Calculated properties

a Pourbaix diagram (r2SCAN, with tabulated energies of ions and oxides) predicts that UPtAs (P63/mmc) (pH: 7) has a driving force to decompose in water at pH 7 and 0 V of 1.22 eV per atom, a share of its atoms other than O and H that dissolve or leave as gas at pH 7 and 0 V of 0.0 % and a volume of the solids with oxygen that it turns into at pH 7 and 0 V, over its own of 0.6.